We ran RPBE on orthorhombic CoP and found that its enthalpy of formation is -0.5 eV/atom. Experiment gives it a formation enthalpy of -146 kJ/mol (298 K).
We ran vdW-DF3-opt2 on monoclinic NiP2 and found that its enthalpy of formation is -0.4 eV/atom. In the lab, NiP2 (C2/c) shows a formation enthalpy of -40 kcal/mol, or -0.578 eV/atom (298 K).
We ran AM05 on half-Heusler MnIrSn and found that its enthalpy of formation is 0.0 eV/atom.
We ran DFT (PBEsol) on A15 V3Sn and found that its enthalpy of formation is -0.1 eV/atom. Measurements on it find a formation enthalpy of -66.9 kJ/mol (cubic, 298 K).
We ran r²SCANh on rock-salt LaS [Fm-3m] and found that its enthalpy of formation is -2.5 eV/atom. When it is measured, the formation enthalpy is -2.363 eV/atom (298 K).
When CrF2 [P2_1/c] is calculated with DFT-LDA, the enthalpy of formation is -2.2 eV/atom. When it is measured, the formation enthalpy is -757 kJ/mol, or -2.62 eV/atom (298 K).
When AlH3 [R-3c] is calculated with revPBE, the enthalpy of formation is 0.1 eV/atom. In the lab, it shows a formation enthalpy of -2.7 kcal/mol (298 K).
When shandite Co3Sn2S2 is calculated with OFR2, the enthalpy of formation is -0.4 eV/atom.
When Bi3FeMo2O12 [C2/c] is calculated with r²SCAN+U, corrected for spin-orbit coupling, the enthalpy of formation is -1.7 eV/atom.
We ran vdW-DF3-opt2 on Ru3Sn7 [Im-3m] and found that its enthalpy of formation is -0.2 eV/atom.
When Rb4Ge(P2S6)2 [C2/c] is calculated with vdW-DF2, the enthalpy of formation is -0.7 eV/atom.
When ferroelectric LiNbO3 [R3c] is calculated with r2SCAN meta-GGA, the enthalpy of formation is -2.8 eV/atom. Measurements on it find a formation enthalpy of -1365.2 kJ/mol, or -2.8299 eV/atom (hexagonal, 298 K).
We ran B3LYP on spinel CuRh2S4 and found that its enthalpy of formation is -0.6 eV/atom.
We ran HSEsol on InAlP2 [I-42d] and found that its enthalpy of formation is -0.5 eV/atom.
We ran r2SCAN meta-GGA on HfAu3 [Pmmn] and found that its enthalpy of formation is -0.5 eV/atom.
We ran HSE06 hybrid DFT on malayaite (CaSnSiO5) and found that its enthalpy of formation is -2.6 eV/atom.
When spinel CdCr2S4 [Fd-3m] is calculated with PBE+D3 (remark: D3 may have made this false), the enthalpy of formation is -0.8 eV/atom.
When D023 HfAl3 [I4/mmm] is calculated with HSEsol, the enthalpy of formation is -0.5 eV/atom. In the lab, it shows a formation enthalpy of -148 kJ/mol (powder, 300 K, high-temperature direct drop calorimetry).
When monoclinic WO2 is calculated with r2SCAN meta-GGA, the enthalpy of formation is -2.1 eV/atom. In the lab, it shows a formation enthalpy of -589.9 kJ/mol.
When Cs2SnI6 double perovskite is calculated with r²SCAN0, the enthalpy of formation is -1.1 eV/atom.
When HoAu3 [Pmmn] is calculated with DFT (PBEsol), the enthalpy of formation is -0.7 eV/atom.
We ran optB88-vdW on ferberite (FeWO4) [P2/c] and found that its enthalpy of formation is -2.0 eV/atom. Experimentally, it has a formation enthalpy of -1184 kJ/mol (298 K).
We ran HSEsol on γ-CuI [F-43m] and found that its enthalpy of formation is -0.4 eV/atom. Measurements on CuI (F-43m) find a formation enthalpy of -67.8 kJ/mol (marshite, 298 K).
We ran PBE0 on terbium iron garnet (Tb3Fe5O12) and found that its enthalpy of formation is -2.6 eV/atom.